First-principles data

According to HSE06@PBE, K3TeF [Pm-3m, cubic] ((001) in-plane biaxial strain of -2.4%) has a theoretical band gap Eg of 3.5 eV.
According to DFT-r2SCAN, a 2D sheet of SnCl5 has a theoretical band gap Eg of 0.0 eV.
According to DFT-PBEsol, La3Hg [P63/mmc, hexagonal] has a theoretical band gap Eg of 0.0 eV.
At the PBE+D3(BJ) level, zinc blende silicon carbide ((001) in-plane biaxial strain of +2%) shows a theoretical band gap Eg of 1.0 eV. Experimentally, unstrained SiC (3C, F-43m) has a band gap of 2.2 eV (bulk).
At the HSE06@PBE level, ordered Mg0.5Cd0.25Zn0.25Te [P1, triclinic] shows a theoretical band gap Eg of 2.1 eV.
According to HSE06@PBE, MgCdZnS3 [P3m1, trigonal] ((0001) in-plane biaxial strain of +1.2%) has a theoretical band gap Eg of 2.5 eV.
According to SCAN, Cu2PbO2 [C2/c, monoclinic] has a theoretical band gap Eg of 0.8 eV. In experiments on it, the band gap is 1.7 eV (powder, optical measurement).
According to rev-vdW-DF2, Ga4SeTe5 [Cm] (on the lattice of Sb4SeTe5) has a theoretical band gap Eg of 0.0 eV.
According to DFT (LDA), cubic barium tin oxide [Pm-3m, cubic] has a theoretical band gap Eg of 0.3 eV. Experimentally, it has a band gap of 3.1 eV (perovskite).
According to DFT-PBE, Ge3SSeTe [Cm] has a theoretical band gap Eg of 0.6 eV.
At the DFT-HSE06 level, calcium fluoride [P42/mnm, tetragonal] shows a theoretical band gap Eg of 8.8 eV. In the lab, CaF2 (Fm-3m) shows a band gap of 12.5 eV.
According to HSE06@PBE, a 2D sheet of ordered SnS0.5Se0.5 (+1.6% in-plane uniaxial strain perpendicular to the shortest lattice vector) has a theoretical band gap Eg of 1.4 eV.